1. CaSc₂O₄ (Pnma), under +1.8% shear between [100] and [010]: r²SCAN computed energy band gap 4.02 eV
2. Zr₉Pd₁₁ (I4/m), at 8 gigapascals: SevenNet-0 (machine-learned potential) volume 17.8 Å^3/atom
3. Ta₂W₂Co (I4/mmm): HSE (remark: not the ground state) E_f -0.18 eV per atom
4. Zn₂SbTi₃O₈ (R3̄m), (101̄0) in-plane biaxial strain of +2%, no out-of-plane cell relaxation: PBEsol+DMFT computed energy band gap 0.00 eV
5. fcc Ar, biaxial ε∥ = +0.8%, (111) plane: SCAN+rVV10 strain energy -0.417 meV/atom, ⟨σ∥⟩ (tension positive) 0.097 GPa
6. Ti₄RuAlC₂ (P6̄m2): PET-OMat-S (machine-learned potential) E_f -0.66 eV per atom
7. Co₄CuIn (F4̄3m): MACE-MPA-0 (machine-learned potential) volume 13.0 Å^3/atom
8. Y₂MnRu₂ (Immm): MACE-MPA-0 (machine-learned potential) bulk modulus K 99 GPa
9. Cu2CdSiSe4 (I-42m): r²SCAN energy at which optical absorption first reaches 10 per micrometre 2.073 eV, optical reflectivity at a wavelength of 589 nm 29.22 %, refractive index n (λ = 589 nm) 3.269, imaginary refractive index (589 nm) 0.502, refractive index n (λ = 193 nm) 2.160, imaginary refractive index (193 nm) 1.788
10. CaAuZn₃ (I4mm): DFT-LDA N(E) within ~0.2 eV of EF 0.464 states/eV per atom
11. SrMg₂Ir₄Si₄ (I4̄2m), at 7.5 gigapascals: MS0 volume 17.0 Å^3/atom
12. Bi₂CF₂ (P3̄m1): r2SCAN+rVV10 volume 16.7 Å^3/atom
13. ordered Cd₀.₁₂₅Hg₀.₃₇₅Mg₀.₅S₀.₂₅Se₀.₇₅ (Cm), uniaxially strained by +2% along [010]: HSE lattice parameter a 28.35 Å, unit-cell edge length b 4.338 Å, c 7.294 Å, density 5.170 g/cc, mean NN distance 2.566 Å, shortest S–neighbor distance in the first coordination shell 2.453 Å
14. Zr₃NiLiCuAl₃ (P6̄2c), at 12 gigapascals: MACE-MPA-0 (machine-learned potential) volume 15.1 Å^3/atom
15. VPdPt (Pmmn): DFT-LDA (remark: doubtful: it includes the strain energy of another functional's geometry) total energy with respect to the Pmmm-ordered phase 1.621 meV/atom
16. BaScGeF (P4/nmm): SevenNet-0 (machine-learned potential) (remark: without LO-TO splitting) highest optical phonon frequency at Γ 247 cm^-1
17. HfNbRuNi (P4mm): M06-SX computed energy band gap 0.00 eV
18. Sr₂RuFeO₆ (C2/m), uniaxially strained by -0.5% along [100]: GGA-PBEsol computed energy band gap 0.00 eV
19. Ti₅Mo₃ (P4/mmm), uniaxially strained by -1.5% along [001]: HSE computed energy band gap 0.00 eV; vs measured: unstrained Ti0.625Mo0.375 (alloy, bcc, Im-3m): band gap = 0 eV (a metal, no gap)
20. MgSb₂O₆ (C2/m): HSE computed energy band gap 3.04 eV; vs measured: MgSb2O6 (P42/mnm): optical gap = 4.05 eV (the middle of three measurements from 3.86 to 4.3 eV, at an unstated temperature)
21. orthorhombic perovskite BaTiO₃, under +1.5% shear between [010] and [100]: rigid-ion Morse (force field) (remark: doubtful) strain energy 1.175 meV/atom, σ_shear 1.958 GPa
22. SrCu₃O₄ (Pm3̄n), at the lattice parameters of CaCu₃O₄: r²SCAN N(E) within ~0.4 eV of EF 0.390 states/eV per atom
23. C₁₀H₈Cl₂F₂N₂Pt (P1̄), at 1.5 gigapascals: HSE06+D3(BJ) volume 10.6 Å^3/atom; vs measured: C10H8Cl2F2N2Pt (P-1) at ambient pressure: volume = 11.95 Å³/atom (150 K, diffraction)
24. NiGa₂S₄ (C2/m), biaxial ε∥ = -4.5%, (001) plane: rev-vdW-DF2 lattice parameter a 5.988 Å, unit-cell edge length b 3.447 Å, c 12.33 Å, density 4.260 g/cc, mean NN distance 2.271 Å, shortest Ga–neighbor distance in the first coordination shell 2.244 Å